Computed values

Q: What does r²SCAN+rVV10 give for W3Mo5 [No. 123] (at the lattice parameters of W3Cr5)?
A: The electronic density of states near the Fermi level (within about 0.2 eV) is 0.456 states/eV per atom.

Task: estimate the HSE06 result for Pt2Ni2CuRu3 [Fmmm].
Answer: electronic density of states near the Fermi level (within about 0.4 eV) 0.820 states/eV per atom, highest phonon frequency at q = 0 for the cell used in the calculation 272.4 cm^-1 and E_mix (ref. PtNiCu2 and PtNiRu2, both P4/mmm) 50.80 meV per atom

Q: What does BEEF-vdW give for RuSn [No. 194] (remark: without LO-TO splitting)?
A: The ω_max(Γ) is 183 cm^-1.

Q: What does PBEsol give for RbNaMg2As2 [No. 99]?
A: The calculated electronic band gap is 0.8 eV.

Task: estimate the optB86b-vdW result for Cr3Si-type Nb3Si.
Answer: volume 16 Å3/atom
In the lab, Nb3Si (Pm-3m) shows a volume of 18.79 Å³/atom (diffraction).

Q: What does HSE06 give for InAl3AsPSb2 [No. 8]?
A: The E_form is -0.4 eV per atom.

Q: What does PBEsol give for PdHgS2 [No. 156]?
A: The min. optical phonon freq. at Γ (imag. as negative) is 21.35 cm^-1.

Q: What does PBEsol give for ErWO4 [No. 65]?
A: The E_form is -2.6 eV per atom.

Q: What does PBEsol give for LuInB2O6 [No. 148]?
A: The εs is 11.

Task: estimate the MACE-MPA-0 (machine-learned potential) result for hexagonal Y2O2S [P-3m1] (remark: without LO-TO splitting).
Answer: ω_max(Γ) 410 cm^-1

Q: What does PBEsol give for Rb2CaZnF6 [No. 225]?
A: The E_form is -3.0 eV per atom.

Task: estimate the SevenNet-0 (machine-learned potential) result for KTlCu4Nb2S8 [No. 6].
Answer: E_form -0.7 eV per atom

Task: estimate the r2SCAN result for Co3Al2Si [No. 123].
Answer: calculated electronic band gap 0.0 eV

Task: estimate the HSE06 result for wurtzite CdS.
Answer: calculated smallest valence-to-conduction band gap at the same k-point 1.993 eV
Measurements on CdS (P63mc) find a band gap of 2.42 eV (bulk).

Q: What does r2SCAN give for Co3Ni [No. 187]?
A: The a-axis lattice constant is 2.467 Å, the unit-cell edge length c is 8.051 Å, the crystallographic density Dx is 9.212 g cm⁻³, the mean nearest-neighbour (NN) spacing is 2.462 Å and the average distance d_avg from Ni to the 12 nearest atoms is 2.469 Å.

Q: What does PBEsol+D3(BJ) give for Mg2Zn2S3Te [No. 160] (+1.5% biaxial strain in (0001), no Poisson relaxation)?
A: The calculated electronic band gap is 0.2 eV.

Task: estimate the rVV10 result for SnO [No. 31] (+2% (001) biaxial strain).
Answer: min. optical phonon freq. at Γ (imag. as negative) 93.57 cm^-1

Q: What does LDA give for ZrCuAg2 [I4/mmm] (remark: without LO-TO splitting)?
A: The ω_max(Γ) is 229 cm^-1.

Task: estimate the PBEsol result for MgK2ZnH5F [No. 107].
Answer: volume 12 Å3/atom

Q: What does PBEsol give for Zn6SeTe5 [R3]?
A: The calculated electronic band gap is 1.0 eV.

Task: estimate the rMS-RPBEl result for Mg2SiGeSe6 [No. 146].
Answer: E_form -0.5 eV per atom

Task: estimate the HSE06 result for Hg4Zn3Se2Te5 [No. 160] (+2.4% (11-20) biaxial strain).
Answer: calculated electronic band gap 0.0 eV

Task: estimate the HSE06 result for Y3LuCo4 [No. 8] (under 7.5 GPa) (remark: doubtful: it relaxed to a cell whose proportions differ from the given one's by over 8%).
Answer: volume 18 Å3/atom

Task: estimate the rev-vdW-DF2 result for Sc2GeTe [No. 166].
Answer: volume 23 Å3/atom